Simulation summary

GaAlN2 (R-3m) by PBEsol -> volume 8.9 Å³/atom
rutile-type RuO2 by SevenNet-0 (machine-learned potential) -> volume 10.8 Å³/atom; vs observed: volume 10.46 Å³/atom (diffraction)
rocksalt MgSe by PBE -> volume 20.8 Å³/atom
tetragonal LaC2 (I4/mmm) by PBEsol -> volume 16.5 Å³/atom; vs observed: volume 16.95 Å³/atom (diffraction)
Al2AsP (P-4m2) by r2SCAN -> volume 21.7 Å³/atom
cubic NbC by PET-MAD-S 1.6 (machine-learned potential) -> volume 11.4 Å³/atom; vs observed: volume 11.16 Å³/atom (diffraction)
LiTi2 (P63/mmc) by PBEsol -> volume 15.8 Å³/atom
Cu, +1.5% biaxial strain in the (001) plane by SevenNet-l3i5 (machine-learned potential) -> volume 11.9 Å³/atom; vs observed: unstrained Cu (Fm-3m): volume 11.81 Å³/atom (diffraction)
Al2PdLi (Fm-3m) by LDA -> volume 13.5 Å³/atom; vs observed: volume 13.81 Å³/atom (diffraction)
Sc2BSi2 (I4/mmm) by r2SCAN -> volume 18.6 Å³/atom
AlCu (P3m1) by PET-OMAD-S (machine-learned potential) -> volume 13.5 Å³/atom; vs observed: AlCu (C2/m): volume 14.03 Å³/atom (diffraction)
MgGeN2 (R3m), +0.75% biaxial strain in the (0001) plane by PBEsol -> volume 12.1 Å³/atom
B3 BeS, at 3 GPa by PBE+D4 -> volume 13.7 Å³/atom
Zn2SeS (P-4m2) by PBE -> volume 21.8 Å³/atom
half-Heusler NiScSb, at 2.5 GPa by PET-OMat-S (machine-learned potential) -> volume 18.5 Å³/atom
rocksalt CsF, at 4 GPa by PBEsol -> volume 23.6 Å³/atom; vs observed: CsF (Fm-3m) at ambient pressure: volume 27.11 Å³/atom (diffraction)
2H-SiC (P63mc), -1.5% biaxial strain in the (0001) plane by PBEsol -> volume 10.1 Å³/atom; vs observed: unstrained SiC (P63mc): volume 10.34 Å³/atom (diffraction)
GaBP2 (P-4m2), at 1.5 GPa by PBE -> volume 15.7 Å³/atom
CdTe, -2% uniaxial strain along [111] by Stillinger-Weber (force field) -> volume 34.1 Å³/atom; vs observed: unstrained CdTe (F-43m): volume 34.01 Å³/atom (diffraction)
InNaO2 (R-3m), -0.75% uniaxial strain along [0001] by PBE+D4 -> volume 12.6 Å³/atom
NaN3 (R-3m), +3% uniaxial strain along [0001] by PBEsol -> volume 14.6 Å³/atom
D022 Al3Ta by PBEsol -> volume 15.6 Å³/atom; vs observed: volume 15.75 Å³/atom (293 K, diffraction)
Zn5La (P6/mmm) by PBE -> volume 17.6 Å³/atom; vs observed: volume 18.36 Å³/atom (296 K, diffraction)
Sn3SiO8 (Immm) by rigid-ion Morse (force field) -> volume 11.1 Å³/atom
MgO (Fm-3m), -0.8% uniaxial strain along [001] by rev-vdW-DF2 -> volume 9.5 Å³/atom; vs observed: unstrained MgO (Fm-3m): volume 9.35 Å³/atom (300 K, diffraction)
In2PAs (P-4m2) by PBEsol -> volume 26.7 Å³/atom
hcp Cd by r2SCAN -> volume 22.0 Å³/atom; vs observed: volume 21.59 Å³/atom (diffraction)
PtS (P42/mmc), -1.5% biaxial strain in the (001) plane by PBE -> volume 18.8 Å³/atom; vs observed: unstrained PtS (P42/mmc): volume 18.36 Å³/atom (diffraction)
hcp Ti by PET-OMAD-S (machine-learned potential) -> volume 16.7 Å³/atom; vs observed: volume 17.66 Å³/atom (diffraction)
MgZn3Se4 (P-43m) by PET-OMAD-S (machine-learned potential) -> volume 23.3 Å³/atom
Au by LDA -> volume 16.5 Å³/atom; vs observed: volume 16.96 Å³/atom (diffraction)
MoTi (Pm-3m) by LDA -> volume 14.9 Å³/atom